Simulation summary

Crystal	Space group	System	Theory	Remark	Result	experimental value
tetragonal GeBiSbSe4	I-4m2, No. 119	-	LDA	-	formation energy -0.13 eV per atom	-
cubic lithium aluminum nickel selenide LiAlNi4Se8	F-43m, No. 216	-	PBEsol	-	formation energy -0.42 eV per atom	-
monoclinic AuP2SbSe6	C2, No. 5	cell parameters taken from AgP2SbSe6	r2SCAN+rVV10	-	theoretical bandgap 1.28 eV	-
trigonal Pt2Re2S7Se	P3m1, No. 156	-	PBE+D3(BJ)	-	formation energy -0.08 eV per atom	-
monoclinic Sn4SSe3	Pm, No. 6	-	r2SCAN+rVV10	-	theoretical density 5.782 g/cm3; mean nearest-neighbour distance 2.713 Å; lattice parameter along the a axis 4.551 Å; lattice constant b 4.086 Å; unit cell dimension c 11.49 Å; β (conventional cell) 90.13 deg	-
anatase hafnium(IV) oxide	-	-	PBE	-	relative energy E_rel (reference: P21/c structure) -4.99 meV/atom	-
rhombohedral aluminum gallium arsenide Al3GaAs4	R3m, No. 160	-	PBE+D3(BJ)	doubtful: it includes the strain energy of another functional's geometry	formation energy -0.38 eV per atom	-
rhombohedral Mg2SSe	R-3m, No. 166	-2.4% (11-20) biaxial strain	PBEsol+D3(BJ)	-	theoretical bandgap 1.83 eV	-
orthorhombic HfTi2SiO8	Pmmm, No. 47	at 7.5 gigapascals	PBE	-	CBM effective mass 0.96 m0	-
MgGeNBi	P3m1	-	PBE	-	formation energy -0.01 eV per atom	-
tetragonal silver copper chloride AgCuCl2	P4/mmm, No. 123	-	AM05	-	CBM effective mass 0.27 m0	-
rhombohedral beryllium cadmium zinc selenide Be3Cd2Zn2Se7	R3m, No. 160	-	MACE-MPA-0+D3(BJ) (machine-learned potential)	-	lowest optical phonon frequency at Γ (imaginary shown as negative) 23.28 cm-1	-
WMoGeSi3	Cm	-	AM05	doubtful: it includes the strain energy of another functional's geometry	formation energy -0.46 eV per atom	-
BiSb3SeTe5	Cm	-1.5% biaxial strain in the (100) plane	SevenNet-0+D3(BJ) (machine-learned potential)	-	atomic volume 30.7 Å3/atom	-
In2GaAlO6	Cm	-	PBEsol	-	CBM effective mass 0.21 m0	-
rock-salt yttrium monosulphide	-	-	PW91	-	density of states within about 0.2 eV of the Fermi energy 0.452 states/eV per atom; mean Fermi velocity ⟨vF⟩ 8.837 10⁵ m/s; isotropic shear modulus μ (Hill approximation) 45.45 GPa; aggregate Young's modulus Y (VRH) 117.5 GPa; single-crystal elastic constant C11 235.2 GPa; single-crystal elastic constant C12 24.28 GPa	shear modulus = 48.9 GPa (from the elastic constants, on a single crystal), Young's modulus = 125.5 GPa (single crystal, isotropic average of ultrasonic single-crystal elastic constants), C11 = 250 GPa, C12 = 20 GPa